First-principles data

DFT (PBE) predicts that TiNbN2 (Imma, #74) has a crystallographic density D_x of 6.858 g cm⁻³, an average nearest-neighbor distance of 2.148 Å, an a-axis lattice constant of 6.122 Å, a cell length b of 8.683 Å and a unit-cell parameter c of 6.150 Å.
Measurements on LaScO3 (Pnma) find a density of 5.786 g/cm³ (perovskite, from unit-cell volume) and a = 5.794, b = 8.095, c = 5.678 Å (295 K, on the paper's own axes). DFT (LDA) predicts that orthorhombic lanthanum scandate has a crystallographic density D_x of 6.025 g cm⁻³, an average nearest-neighbor distance of 2.129 Å, an a-axis lattice constant of 5.722 Å, a cell length b of 7.973 Å, a unit-cell parameter c of 5.603 Å and a mean bond length between the Sc site and its 6 nearest neighbours of 2.079 Å.